We ran r2SCAN on MoBiAs in C2/m, monoclinic and found that its density of states within about 0.2 eV of the Fermi energy is 0.668 states/eV per atom.
We ran WC on Pd5Ag3 in Cmmm, orthorhombic and found that its density of states within about 0.2 eV of the Fermi energy is 0.853 states/eV per atom.
When CsNiH in Cmcm (on the lattice of FrNiH) is calculated with PBEsol, the density of states within about 0.2 eV of the Fermi energy is 0.388 states/eV per atom.
When Sc4O2SbTe in P-6m2 is calculated with HSE06, the density of states within about 0.2 eV of the Fermi energy is 0.317 states/eV per atom.
When AuAgIn3Sn in Pmm2 is calculated with WC, the density of states within about 0.2 eV of the Fermi energy is 0.371 states/eV per atom.
When In3AlNSb3 in Amm2 (+4.5% shear strain between [010] and [001]) is calculated with PBEsol, the density of states within about 0.2 eV of the Fermi energy is 0.260 states/eV per atom, the E_strained − E_unstrained is 3.657 meV atom⁻¹ and the tangential stress is 0.949 GPa.
When Heusler MgPd2In is calculated with HSE06, the density of states within about 0.2 eV of the Fermi energy is 0.311 states/eV per atom and the mean carrier speed at the Fermi energy is 11.63 10⁵ m/s.
When ScPtIn in P-62m, hexagonal is calculated with BEEF-vdW, the density of states within about 0.2 eV of the Fermi energy is 0.701 states/eV per atom.
We ran HISS on Ag2Al5 in C2/m, monoclinic and found that its density of states within about 0.2 eV of the Fermi energy is 0.272 states/eV per atom.
When SrYRu2Si2 in P4mm, tetragonal is calculated with PBEsol, the density of states within about 0.2 eV of the Fermi energy is 0.705 states/eV per atom, the Voigt–Reuss–Hill shear modulus is 43.30 GPa, the isotropic Young's modulus in the Voigt–Reuss–Hill (VRH) scheme is 105.1 GPa, the elastic stiffness coefficient c11 is 190.6 GPa, the elastic stiffness coefficient c12 is 63.37 GPa and the elastic stiffness coefficient c13 is 37.17 GPa.
We ran HSE12 on Cd3Pt4Hg in I4/mmm and found that its density of states within about 0.2 eV of the Fermi energy is 0.175 states/eV per atom.
We ran rVV10 on Sn3Se4Te2 in P-3m1, trigonal (constrained to the Pt3Se4Te2 lattice) and found that its density of states within about 0.2 eV of the Fermi energy is 0.424 states/eV per atom.
We ran LDA on LaCu2Zn2 in I4/mmm (+1% biaxial strain in the (110) plane) and found that its density of states within about 0.2 eV of the Fermi energy is 0.662 states/eV per atom.
When Nb3Mo in Cmcm, orthorhombic is calculated with TPSS, the density of states within about 0.2 eV of the Fermi energy is 1.038 states/eV per atom.
When TaCr2Mn in F-43m, cubic (+1.2% equibiaxial strain in (111)) is calculated with LDA, the density of states within about 0.2 eV of the Fermi energy is 0.724 states/eV per atom and the mean carrier speed at the Fermi energy is 2.300 10⁵ m/s.
Experimentally, Co4N (Pm-3m) has an ordered moment of 1.75 μB (film, for Co, 17 K, polarised neutron reflectivity at 0.5 T). When gamma′-Co4N (+1.6% equibiaxial strain in (001)) is calculated with PBEsol, the density of states within about 0.2 eV of the Fermi energy is 1.330 states/eV per atom, the spin polarisation near the Fermi level is -79.49 %, the maximum local spin moment is 1.939 Bohr magnetons, the E_strained − E_unstrained is 7.636 meV atom⁻¹ and the average of the two in-plane principal stresses (tension taken as positive) is 7.514 GPa.
When MgCu2S2Se in I-4m2, tetragonal is calculated with WC, the density of states within about 0.2 eV of the Fermi energy is 0.615 states/eV per atom.
We ran r2SCAN+SOC on LuPd2Sn in Fm-3m, cubic (+2.25% shear, axes [001] and [110]) and found that its density of states within about 0.2 eV of the Fermi energy is 0.408 states/eV per atom, its mean carrier speed at the Fermi energy is 6.022 10⁵ m/s, its E_strained − E_unstrained is 1.143 meV atom⁻¹ and its tangential stress is 0.924 GPa.
We ran HSE12 on Zr2Fe2Al in Immm, orthorhombic (+3% [100] uniaxial strain, lateral dimensions fixed) and found that its density of states within about 0.2 eV of the Fermi energy is 0.404 states/eV per atom, its E_strained − E_unstrained is 10.80 meV atom⁻¹ and its uniaxial stress (tension positive) is 7.228 GPa.
When rock-salt GaTe in Fm-3m is calculated with r2SCAN, the density of states within about 0.2 eV of the Fermi energy is 0.400 states/eV per atom and the mean carrier speed at the Fermi energy is 11.29 10⁵ m/s.
We ran LDA on LaPt2Zn3 in P6/mmm, hexagonal (constrained to the SrPt2Zn3 lattice) and found that its density of states within about 0.2 eV of the Fermi energy is 0.497 states/eV per atom.
We ran r2SCAN+rVV10 on Pd2NiAl3 in P4/mmm, tetragonal and found that its density of states within about 0.2 eV of the Fermi energy is 0.343 states/eV per atom.
When Ir2RhCu in P4mm, tetragonal is calculated with LDA, the density of states within about 0.2 eV of the Fermi energy is 0.739 states/eV per atom and the mean carrier speed at the Fermi energy is 4.762 10⁵ m/s.
We ran BEEF-vdW on HfCo2Ag in P4/mmm, tetragonal (constrained to the HfCo2Cu lattice) and found that its density of states within about 0.2 eV of the Fermi energy is 0.725 states/eV per atom, its mean carrier speed at the Fermi energy is 2.212 10⁵ m/s, its spin polarisation near the Fermi level is -82.18 % and its maximum local spin moment is 0.520 Bohr magnetons.